DFT results

Al3TaTi2 (Pmmm, no. 47) by GGA-PBEsol => min. optical phonon freq. at Γ (imag. as negative) 72.15 1/cm
MgHgZnS3 (P3m1), (11-20) surface, 6.0 Å film by RPBE+U (remark: doubtful: it includes the strain energy of another functional's geometry) => surface energy 0.25 J m-2
In2AsSb (P3m1, no. 156) by GGA-PBE => a-axis lattice constant 4.524 angstrom, c-axis length 7.448 angstrom, calculated density 5.362 g cm⁻³, avg. NN distance r_NN 2.733 angstrom, mean As–neighbor distance (4 nearest neighbors) 2.726 angstrom
Mo, (110) face, 8.9 Å thick film by PBE+rVV10L => D(E) averaged from about 0.2 eV below to about 0.2 eV above E_F 0.965 states/eV per atom
GaInSSe (P6_3mc, no. 186), nanosheet, 1-layer by PBE+D3(BJ) => E_vac − E_CBM 4.50 eV
Al4Hf3C6 (R-3m), Sn substituting for Al (site 1 of 2), 25% Sn by GGA-PBE => D(E) averaged from about 0.4 eV below to about 0.4 eV above E_F 0.083 states/eV per atom
ZnPbTe2 (P6_3mc, no. 186), nanosheet, thickness of 2 layers by r²SCAN+D3(BJ) => computed direct gap E_g,dir 1.488 eV
SnSi3C4 (P3m1), neutral Sn vacancy, under -1.5% of biaxial strain in the (0001) plane (on the ordered crystal's own axes), 32-atom cell, from the pure elements by r²SCAN => ΔE_f 3.61 eV
C, nanosheet by r²SCAN (remark: doubtful) => electron work function 4.30 eV
CaBeTiPb2 (P4/nmm) by r²SCAN => D(E) averaged from about 0.2 eV below to about 0.2 eV above E_F 0.328 states/eV per atom, spin polarization near the Fermi level -15.89 %, maximum local spin moment 1.369 μB
CaB2SnO6 (R-3, no. 148) by SevenNet-0 (machine-learned potential) => ΔH_f -2.46 eV/atom
Cu2Co (Fm-3m, no. 225) by MACE-MPA-0 (machine-learned potential) => G_VRH 4.10 GPa, modulus of elasticity (Hill average) 12.11 GPa, C11 94.54 GPa, C12 84.82 GPa, C44 3.66 GPa
WNbSe4 (P-6m2, no. 187), W_Nb^{×}, periodic cell with 24 atoms by GFN1-xTB (tight binding) => D(E) averaged from about 0.4 eV below to about 0.4 eV above E_F 0.403 states/eV per atom
Ag4SrBaO4 (I-4m2, no. 119) by GGA-PBE => computed band gap 1.65 eV
LaSr (P-6m2, no. 187) by optB88-vdW (remark: doubtful: it includes the strain energy of another functional's geometry) => ΔH_f 0.09 eV/atom
Co3PtPd2O6 (C2/m, no. 12), (100) face, 4.9 Å thick film by GGA-PBE => D(E) averaged from about 0.2 eV below to about 0.2 eV above E_F 1.035 states/eV per atom
3R-MoS2 (R3m), sheet, 2 layers by non-SCC DFTB+LJ (tight binding) => effective mass of electrons 0.57 m0
Si8Ge7C (Pm, no. 6) by PET-MAD-S 1.6 (machine-learned potential) => G_VRH 53.18 GPa, modulus of elasticity (Hill average) 132.1 GPa, largest normal-mode wavenumber at the simulation cell's Brillouin-zone center 691.9 1/cm, formation energy referenced to the Pm phases of SiGe and SiC 71.10 meV per atom
Al6NbHf (C2/m, no. 12), Sn_Al (next to 8 Al, 3 Hf and 1 Nb), 1 in every 18 substituted by PET-OMat-S (machine-learned potential) => substitutional energy 0.64 eV
Al3CuNiPt (R3m, no. 160), Au_Ni, 1 in every 4 substituted by r²SCAN => substitutional energy -0.10 eV
Sn3Mg4SiN8 (P3m1, no. 156) by GGA-PBEsol (remark: doubtful: it includes the strain energy of another functional's geometry) => formation energy referenced to the P3m1 phases of MgSiN2 and MgSnN2 -6.059 meV per atom
ScAlO3 (R32) by GGA-PBEsol => a-axis lattice constant 5.068 angstrom, c-axis length 13.57 angstrom
NbTaN (P3m1, no. 156), (11-20) face, 7.8 Å thick film by MACE-MPA-0 (machine-learned potential) => surface energy 2.34 J m-2
cubic ZrBaO3 (Pm-3m, no. 221), Li_Ba, 1 in every 7 substituted by LDA (remark: doubtful: the result may have an error that comes from the set-up or the analysis) => average nearest-neighbor distance at the 12-coordinate dopant site 2.804 angstrom
Ir2Ru (P-3m1, no. 164), (0001) face, 13.4 Å thick film by GGA-PBE => computed band gap 0.00 eV
CdPbSSe (R3m, no. 160), (11-20) face, 4.0 Å thick film by HSE06@PBE => computed direct gap E_g,dir 2.945 eV
Pd3Pt3SiGe2 (P-6, no. 174) by MS2 => computed band gap 0.00 eV
PbCl2-type BaCl2 by GGA-PBEsol => atomic volume 28.3 Å^3/atom [measured: volume = 29.24 Å³/atom (diffraction)]
InAlBAs3 (P3m1), Hg substituting for In, 1 in 4 by rSCAN => D(E) averaged from about 0.4 eV below to about 0.4 eV above E_F 0.103 states/eV per atom
GaIn4P4As (Cm, no. 8), As_P^{×} (site 3 of 4), periodic cell with 30 atoms by PBE0 => computed widest band gap in the vicinity of the Fermi level 1.437 eV, computed occupied-unoccupied gap 1.437 eV
SnAl4O8 (C2/m, no. 12), Pb_Al (6-fold site), Pb doping level: 8.33% by GGA-PBEsol => computed widest band gap in the vicinity of the Fermi level 1.797 eV, computed occupied-unoccupied gap 0.000 eV
Ge3Si (P3m1, no. 156), (11-20) face, film thickness: 12.0 Å, termination: H by HSE => E_vac − E_CBM 3.31 eV